Simulation summary

With PET-OMat-S (machine-learned potential), we obtain for CdPbSeTe [R3m] (P = 4 GPa) (remark: without LO-TO splitting) a top zone-centre optical mode of 149 cm⁻¹.
Calculations on InN [F-43m] (-1% biaxial strain in the (001) plane) with PBE+D3(BJ) (remark: without LO-TO splitting) yield a top zone-centre optical mode of 462 cm⁻¹. In the lab, InN (F-43m) shows a highest zone-centre phonon of 457 cm⁻¹ (film, Raman scattering).
Calculations on GaAgPtLi [F-43m] with DFT-PBEsol (remark: without LO-TO splitting) yield a top zone-centre optical mode of 360 cm⁻¹.
Calculations on VInO4 [I41/a] (cell parameters taken from LuVO4) with DFT-PBEsol (remark: without LO-TO splitting) yield a top zone-centre optical mode of 796 cm⁻¹. When unstrained VInO4 (Cmcm) is measured, the highest zone-centre phonon is 918 cm⁻¹ (Raman).
Calculations on Ga2AgAs2 [Cmmm] with PET-OMat-S (machine-learned potential) (remark: without LO-TO splitting) yield a top zone-centre optical mode of 148 cm⁻¹.
Calculations on Pb2Co3 [R-3m] with PET-OMat-S (machine-learned potential) (remark: without LO-TO splitting) yield a top zone-centre optical mode of 206 cm⁻¹.
With DFT-PBE, we obtain for HgCo2Ti [Fm-3m] (cell parameters taken from TiCo2Sn) (remark: without LO-TO splitting) a top zone-centre optical mode of 213 cm⁻¹.
Calculations on InGa4Sb5 [I-4] with MACE-MPA-0 (machine-learned potential) (remark: without LO-TO splitting) yield a top zone-centre optical mode of 198 cm⁻¹.
With DFT-r2SCAN, we obtain for CuPt-ordered GaInSb2 (remark: without LO-TO splitting) a top zone-centre optical mode of 208 cm⁻¹.
With SevenNet-0 (machine-learned potential), we obtain for MgB2TiO6 [R-3] (remark: without LO-TO splitting) a top zone-centre optical mode of 1156 cm⁻¹.
Calculations on hawleyite (CdS) with MS2 (remark: without LO-TO splitting) yield a top zone-centre optical mode of 232 cm⁻¹. When CdS (F-43m) is measured, the highest zone-centre phonon is 246 cm⁻¹ (film, 4.1 nm, 100 K, in situ resonant Raman).
With PET-OMat-S (machine-learned potential), we obtain for Ni2Cu3Co3 [P-6m2] (remark: without LO-TO splitting) a top zone-centre optical mode of 312 cm⁻¹.
With MACE-MPA-0 (machine-learned potential), we obtain for SnTlCd2Ti12 [P-6m2] (remark: without LO-TO splitting) a top zone-centre optical mode of 191 cm⁻¹.
With DFT-r2SCAN, we obtain for GaIn2P3 [Imm2] (remark: without LO-TO splitting) a top zone-centre optical mode of 365 cm⁻¹.
With PET-OMAD-S (machine-learned potential), we obtain for MgBaTe4 [P21/c] (remark: without LO-TO splitting) a top zone-centre optical mode of 240 cm⁻¹.
With SevenNet-l3i5 (machine-learned potential), we obtain for PbSi4C5 [R3m] (remark: without LO-TO splitting) a top zone-centre optical mode of 874 cm⁻¹.
With PET-MAD-S 1.6 (machine-learned potential), we obtain for Ca3F2Br4 [I4/mmm] (remark: without LO-TO splitting) a top zone-centre optical mode of 474 cm⁻¹.
With DFT-PBEsol, we obtain for SrSi2 [P4132] (biaxially strained by -3% in the (111) plane) (remark: without LO-TO splitting) a top zone-centre optical mode of 458 cm⁻¹.
With PET-MAD-S 1.6 (machine-learned potential), we obtain for Ge3Si [R-3m] (remark: without LO-TO splitting) a top zone-centre optical mode of 465 cm⁻¹.
With DFT-PBE, we obtain for CaF2-type CoSi2 (remark: without LO-TO splitting) a top zone-centre optical mode of 332 cm⁻¹.
With SCAN, we obtain for ZrAl2CaO6 [P4/mmm] (remark: without LO-TO splitting) a top zone-centre optical mode of 845 cm⁻¹.
Calculations on calcite-type BaCO3 with DFT-PBEsol (remark: without LO-TO splitting) yield a top zone-centre optical mode of 1409 cm⁻¹. Measurements on BaCO3 (Pnma) find a highest zone-centre phonon of 1520 cm⁻¹ (unpolarised Raman).
Calculations on 2H-NbLiS2 [P63/mmc] ([11-20] axis strained uniaxially by -1.2%) with CHGNet 0.3.0 (machine-learned potential) (remark: without LO-TO splitting) yield a top zone-centre optical mode of 311 cm⁻¹.
Calculations on NbS2 [R-3m] with PBE+D3(BJ) (remark: without LO-TO splitting) yield a top zone-centre optical mode of 403 cm⁻¹. Measurements on NbS2 (3-layer polytype, R3m) find a highest zone-centre phonon of 450 cm⁻¹ (Raman spectroscopy).